DFT results

SnPbGe2 (space group Pmm2), +1.5% shear strain between [010] and [100]
functional: MACE-MPA-0 (machine-learned potential)
energy difference ΔE with respect to the unstrained lattice: 0.165 meV/atom
shear stress τ: 0.116 GPa

Sc5Al2P7 (space group C2/m), -1% biaxial strain in the (010) plane
functional: PET-OMAD-S (machine-learned potential)
atomic volume: 17.3 Å³ per atom

Ga2AlP2As (space group P3m1), +2% uniaxial strain along [1-100], other dimensions held
functional: GW (G0W0 from PBE)
calculated direct gap Eg,dir: 2.106 eV

In3ScO6 (space group R3), -1.5% biaxial strain in the (0001) plane
functional: DFT-PBE
energy difference ΔE with respect to the unstrained lattice: 5.630 meV/atom
average in-plane stress (tensile positive): -4.607 GPa

W4MoN5 (space group Amm2), -1% uniaxial strain along [010]
functional: CHGNet 0.3.0 (machine-learned potential)
energy difference ΔE with respect to the unstrained lattice: 0.635 meV/atom
stress along the uniaxial loading direction (positive for tension): -2.024 GPa

gallium mononitride (GaN), +3% shear strain between [1-100] and [0001]
functional: GFN1-xTB (tight binding)
remark: without LO-TO splitting
highest optical phonon frequency at Γ: 461 cm-1
measured: unstrained GaN (P63mc): highest zone-centre phonon 692 cm⁻¹ (300 K, inelastic x-ray scattering)

HfTiO4 (space group Cm), +2% uniaxial strain along [010]
functional: DFT (r2SCAN)
remark: doubtful
harmonic mean of the directional hole effective masses: 8.201 m_e

half-Heusler ZrCoBi, +0.75% uniaxial strain along [110]
functional: GW (G0W0 from PBE)
calculated direct gap Eg,dir: 1.791 eV

Pb3C5 (space group P3m1)
functional: DFT (LDA)
remark: doubtful: it includes the strain energy of another functional's geometry
ΔHf: 1.45 eV atom⁻¹

PdAu (space group R-3m)
functional: DFT (r2SCAN)
atomic volume: 16.2 Å³ per atom

magnesium metasilicate (MgSiO3) (space group R3m)
functional: DFT (LDA)
atomic volume: 10.1 Å³ per atom
measured: MgSiO3 (Pbca): volume 10.41 Å³/atom (diffraction)

ZnCd3Se4 (space group I-42m)
functional: PBE+D3(BJ)
min. optical phonon freq. at Γ (imag. as negative): 30.40 cm-1